Simulation summary

Q: What does PBEsol, harmonic give for IrZn2 [Cmcm] (element: Zn)?
A: The lowest Γ-point optical phonon frequency (PBEsol, negative if imaginary) is 73 cm-1, the highest Γ-point phonon frequency without LO-TO splitting (PBEsol) is 248 cm-1, the lowest cell-doubling zone-boundary phonon frequency from PBEsol (imaginary frequencies given as negative) is 46 cm-1, the PBEsol minimum phonon frequency ω_min (negative if imaginary, otherwise set to 0) is 0 cm-1, the upper edge of the PBEsol phonon spectrum is 248 cm-1 and the mean vibrational frequency calculated with the PBEsol functional is 153 cm-1.

Q: What does isotropic Eliashberg theory in PBEsol give for LiSn [P2/m]?
A: The superconducting Tc within the isotropic approximation to Eliashberg theory is 0.8 K.

Task: estimate the r2SCAN+rVV10 result for Li2ZnGeSe4 [Pc].
Answer: volumetric mass density 4.21 g cm⁻³ and crystal binding energy relative to isolated atoms 3.37 eV per atom
Experimentally, it has a density of 4.193 g/cm³ (monoclinic, calculated from X-ray cell).

Q: What does GGA-PBE give for CaPt2CdH [P4/mmm]?
A: The volumetric mass density is 11.05 g cm⁻³, the energy relative to competing phases is 50 meV per atom, the crystal binding energy relative to isolated atoms is 3.79 eV per atom and the density of states at the Fermi energy is 0.25 per eV per atom.

Q: What does r²SCAN give for ordered Zr1.25Ti0.75GeO6 [C2]?
A: The volumetric mass density is 5.64 g cm⁻³, the energy relative to competing phases is 58 meV per atom and the crystal binding energy relative to isolated atoms is 6.46 eV per atom.

Q: What does r²SCAN give for BaNd2ZnO5 [I4/mcm]?
A: The average volume per atom is 14.7 Å³ per atom.
In the lab, it shows a volume of 14.72 Å³/atom (diffraction).

Q: What does r²SCAN give for ZnV2O6 [P-1]?
A: The average volume per atom is 11.1 Å³ per atom.
In the lab, ZnV2O6 (C2) shows a volume of 11.07 Å³/atom (diffraction).

Task: estimate the r2SCAN+rVV10 result for Na3SrB5O10 [P-1] (remark: without LO-TO splitting).
Answer: ω_max(Γ) 1522 cm-1